Computed values

Rb₃NbO₄ (space group #121) was studied in HSE06, where its electron effective mass m* equals 0.58 m₀.

In the lab, InCuS2 (I-42d) shows an electron mass of 0.16 m_e. Within LDA, InCuS2 (space group R-3m) is found to have an electron effective mass m* of 0.35 m₀.

Within r2SCAN, Ag₃AsS₄ (silver tetrathioarsenate) (space group #121) is found to have an electron effective mass m* of 0.15 m₀.

PbH3Cl (space group Cmc21) was studied in rVV10, where its electron effective mass m* equals 0.35 m₀.

Within PBEsol, Sc₂TaNbO₈ (space group #30) (under 12 GPa pressure) is found to have an electron effective mass m* of 1.29 m₀.

Mg₂LiAlTe₄ (space group #121) was studied in rSCAN, where its electron effective mass m* equals 0.42 m₀.

Within r2SCAN+rVV10, MgSc₂SiO₆ (space group #148) is found to have an electron effective mass m* of 1.89 m₀.

Within TASK, MgHgZn₃Se₅ (space group #44) is found to have an electron effective mass m* of 0.19 m₀.

Within HSE06, LiLa₂FeO₆ (space group #148) (under uniaxial strain of +1.5% in the [0001] direction) (remark: not the ground state) is found to have an electron effective mass m* of 1.60 m₀.

Within r2SCAN, Sn₄H₈N₂S₂ (space group #15) (+2% (001) biaxial strain) is found to have an electron effective mass m* of 0.68 m₀.

ZrTi₃Pt₄In₂Sb₂ (space group #5) was studied in PBEsol (remark: doubtful), where its electron effective mass m* equals 0.77 m₀.

wolframite-type magnesium tungsten oxide (uniaxial [010] strain of -1.5%, laterally clamped) was studied in r2SCAN, where its electron effective mass m* equals 2.53 m₀.

WS2 (space group P-6m2) was studied in HSEsol, where its electron effective mass m* equals 0.58 m₀.

Within PBEsol, K₂Li₂HfS₄ (space group #12) (applied [010]–[001] shear of +1.12%) (remark: doubtful) is found to have an electron effective mass m* of 0.48 m₀.

Within r2SCAN, Zn₂SiSe₄ (space group #122) is found to have an electron effective mass m* of 0.37 m₀.

Within PBEsol, RbSbSeTe (space group #160) (constrained to the KSbSeTe lattice) is found to have an electron effective mass m* of 0.15 m₀.

Within TASK, CaSnO₃ (calcium tin oxide) (space group #127) is found to have an electron effective mass m* of 0.33 m₀.

Within LDA, InAlB2As4 (space group I-42m) is found to have an electron effective mass m* of 0.23 m₀.

Within N12, Cs₂SeI₆ (space group #225) is found to have an electron effective mass m* of 0.29 m₀.

Sn₃N₄ (tin(IV) nitride) (space group #62) was studied in r2SCAN, where its electron effective mass m* equals 0.11 m₀.

chalcopyrite magnesium silicon diphosphide (under uniaxial strain of -1.5% in the [110] direction) was studied in MS-B86bl, where its electron effective mass m* equals 0.35 m₀.

Rb₂Na₂Au₂SbP (space group #6) was studied in rev-vdW-DF2+U, where its electron effective mass m* equals 0.19 m₀.

Within mTASK, Na2CdBr4 (space group Cmmm) (-2.25% uniaxial strain along [001]) is found to have an electron effective mass m* of 0.72 m₀.

Within r2SCAN, La3NbO7 (space group Pnma) (+1.2% biaxial strain in the (100) plane) (remark: doubtful) is found to have an electron effective mass m* of 1.56 m₀.